* AuCu2Al in P4/mmm: MACE-MPA-0 (machine-learned potential) lowest optical phonon at the zone centre (negative if imaginary) 82.87 cm⁻¹
* SnPtO4 in Cmmm, (100) plane strained biaxially by +1.5%: HSEsol volume 11.4 Å³ per atom
* GeSe2 in I-42d, +2.4% biaxial (001) strain at constant perpendicular cell length: LAK (remark: doubtful) electron effective mass 0.38 electron masses
* Re2Sn3Te10 in P-3m1: rev-vdW-DF2 density of states within about 0.4 eV of the Fermi level 0.815 states/eV per atom
* K6H4ClF in C2/m: r²SCAN+D3(BJ) formation energy -1.07 eV per atom
* TiWGe in P4/nmm: mBEEF formation energy -0.31 eV per atom
* BaHfP2 in P4/nmm, lattice parameters set to BaTiP2 values: GGA-PBEsol computed band gap 0.00 eV
* CaMgGa4 in P6/mmm, lattice parameters set to SrMgGa4 values: SCAN+rVV10 density of states within about 0.2 eV of the Fermi level 0.391 states/eV per atom
* ZnAl4As4S in R3m: MVS hole mass (harmonic mean over directions) 0.407 m_e
* CaAg6Ga2 in P4/mmm: WC (remark: doubtful: the k-mesh, or the interpolation on it, may be too coarse) density of states within about 0.2 eV of the Fermi level 0.285 states/eV per atom
* LiZr3O6 in Cm: r2SCAN meta-GGA density 4.972 g/cm³, mean distance to the nearest neighbour 2.025 Å, lattice constant a 15.20 Å, lattice constant b 3.188 Å, lattice constant c 5.193 Å, β of the conventional cell 91.39 °
* Ag3AsO3 in R3c: DFT-LDA hole mass (harmonic mean over directions) 1.051 m_e
* Mn2IrCo2PdGa2 in P-4m2: GGA-PBEsol volume 12.7 Å³ per atom
* Ti3Co2Al3 in P-62m: GGA-PBEsol lowest optical phonon at the zone centre (negative if imaginary) 161.3 cm⁻¹
* Mg2Hg2ZnTe5 in I-4m2: OFR2 hole mass (harmonic mean over directions) 0.227 m_e
* AgInSb in I4mm: DFT-LDA computed band gap 0.00 eV
* C5H5NO3S in P21/c: rVV10 volume 9.6 Å³ per atom; vs experiment: volume 10.26 Å³/atom (298 K, diffraction)
* RuCo2IrRh2Al6 in Pmm2, Pmm2 order with 50% unlike pairs: HSEsol (remark: doubtful: it includes the strain energy of another functional's geometry) energy relative to the Pmm2 order with 33% unlike pairs -3.808 meV/atom
* Ga3Al2P4Sb in Imm2: HSE06 hybrid DFT volume 22.0 Å³ per atom
* CdH2 in Pbcn: WC hole mass (harmonic mean over directions) 0.394 m_e
* YCo2NiGa4 in R-3m: PBEsol+DMFT largest lasting moment of a d shell in the paramagnet 0.226 μB, largest instantaneous moment of a d shell 1.401 μB, mass enhancement of the quasiparticles 1.358
* C14H8AuSb6O2 in P-1, at 3 GPa: r²SCAN+D3(BJ) volume 12.9 Å³ per atom
* ordered MoS0.5Se1.5 in P3m1, +3% biaxial (0001) strain at constant perpendicular cell length: r²SCAN+D3(BJ) mean distance to the nearest neighbour 2.510 Å, shortest distance from Mo to its first shell of neighbours 2.444 Å, longest distance from Mo to its first shell of neighbours 2.550 Å
* SnGeBi4Se8 in R3m: r2SCAN meta-GGA electron effective mass 0.37 electron masses
* Hf2RuPdBi2 in I-42d: PET-MAD-S 1.6 (machine-learned potential) volume 21.8 Å³ per atom
* RuBi2AlO6 in R-3: MACE-MPA-0 (machine-learned potential) volume 12.1 Å³ per atom
* As4SO7 in P-1, lattice parameters set to P4SO7 values: r²SCAN+D3(BJ) electron effective mass 1.12 electron masses
* Ti3MnS6 in R-3: GGA-PBEsol formation energy -1.34 eV per atom
* Ru7Ni in P2/m, lattice parameters set to Fe7Ni values: HSE12s density of states within about 0.2 eV of the Fermi level 0.776 states/eV per atom
* WPtGe in Pnma: PET-OMat-S (machine-learned potential) formation energy 0.08 eV per atom
* GaB3N4 in Imm2, at 6 GPa: DFT-LDA (remark: doubtful) hole mass (harmonic mean over directions) 0.765 m_e
* In3Ga4P4As3 in R3m: HSE06 hybrid DFT volume 23.7 Å³ per atom